First-principles data

| Crystal | Symmetry | System | Theory | Remark | Result | expt. |
|---|---|---|---|---|---|---|
| InAlCu4Sc6 | I4/mmm | - | hybrid DFT (HSE06) | - | formation energy -0.37 eV per atom | - |
| ZnLiZrHf | P4mm | - | r²SCAN+SOC | - | formation energy 0.07 eV per atom | - |
| CuAuCa4 | I422 | biaxial ε_∥ = +2%, (001) plane | hybrid DFT (HSE06) | - | calculated band gap 0.00 eV | - |
| TiMo2Sn | Ama2 | - | SevenNet-0 (machine-learned potential) | - | bulk modulus 184 GPa | - |
| zinc silicate phase III | - | - | rigid-ion Morse (force field) | - | volume 12.1 Å³ per atom | Zn2SiO4 (R-3): volume 12.46 Å³/atom (diffraction) |
| full-Heusler Co2MnGe | - | - | AM05 | - | density of states within about 0.2 eV of the Fermi level 0.317 states/eV per atom; mean Fermi velocity 5.119 10⁵ m/s; spin polarisation near the Fermi level 93.34 %; largest spin moment on one atom 2.977 μB | ordered moment 3.6 μB (L21, for Mn) |
| ZnAgRbS2 | C2/c | - | r²SCAN+D3(BJ)-ATM | - | electron effective mass 0.22 electron masses | - |
| Be4CdS4Se | I-4m2 | - | DFT-PBEsol | - | bulk modulus 85 GPa | - |
| Ca2MgNBi | P4/mmm | - | PET-OMat-S (machine-learned potential) | - | volume 21.7 Å³ per atom | - |
| In2AlYN4 | P-42m | - | DFT (r2SCAN) | - | density 5.665 g/cm³; mean distance to the nearest neighbour 2.028 Å; lattice constant a 4.951 Å; lattice constant c 4.803 Å; mean distance from the Al site to its 4 nearest neighbours 1.928 Å | - |
| AlAu2 | Fm-3m | - | DFT (r2SCAN) | - | density of states within about 0.2 eV of the Fermi level 0.320 states/eV per atom; mean Fermi velocity 13.63 10⁵ m/s; Drude plasma energy (mean over directions) 9.348 eV; resistivity times mean free path, ρλ (mean over directions) 7.832 10⁻¹⁶ Ω m² | - |
| La2CCl | R-3m | - | LAK | - | formation energy -1.31 eV per atom | - |
| yttrium borate (YBO3) | P21/m | - | DFT-PBEsol | doubtful | calculated smallest direct gap 4.671 eV | - |
| Sc2S | P63/mmc | - | DFT-PBEsol | - | resistivity from phonons at 300 K (in the basal plane) 87.07 μΩ cm; resistivity from phonons at 300 K (along c) 60.70 μΩ cm; electron-phonon coupling constant λ 0.542; electrons' mean free path at 300 K 1.819 nm | - |
| ZnCa | Cmcm | - | r²SCAN+SOC | - | density of states within about 0.2 eV of the Fermi level 0.747 states/eV per atom; mean Fermi velocity 4.959 10⁵ m/s | - |
| Sn5Ge4Si | Imm2 | - | hybrid DFT (HSE06) | - | volume 28.3 Å³ per atom | - |
| LuLaCdSiO6 | R3 | - | optB86b-vdW | - | volume 12.0 Å³ per atom | - |
| CN | Pnnm | +1% strain along [010], no Poisson relaxation | optB88-vdW | - | energy relative to the unstrained cell 0.876 meV/atom; uniaxial stress, positive in tension 4.982 GPa | - |
| SrPbCl4 | P4/mmm | - | optB88-vdW | - | hole mass (harmonic mean over directions) 1.412 m_e; shear modulus (Hill average) 12.35 GPa; Young's modulus (Hill average) 33.46 GPa; elastic constant C11 54.30 GPa; elastic constant C12 37.93 GPa | - |
| Ge2C3 | I-4m2 | fixed Si2C3 cell | DFT (r2SCAN) | - | mean distance to the nearest neighbour 1.813 Å; mean distance from the Ge site to its 4 nearest neighbours 1.867 Å | - |
| CuFr2Cl5 | P4/mmm | - | DFT-PBEsol | - | formation energy -1.23 eV per atom | - |
| Be2F3I | Cm | - | HSE06+D3 | - | lattice constant b 4.628 Å; density 2.774 g/cm³; mean distance to the nearest neighbour 1.700 Å; β of the conventional cell 109.9 ° | - |
| NbCoIrSi2 | I-4m2 | - | hybrid DFT (HSE06) | - | volume 13.7 Å³ per atom | - |
| In6Ir | P4/mmm | biaxial ε_∥ = -2%, (001) plane | mBEEF | - | density of states within about 0.2 eV of the Fermi level 0.457 states/eV per atom | - |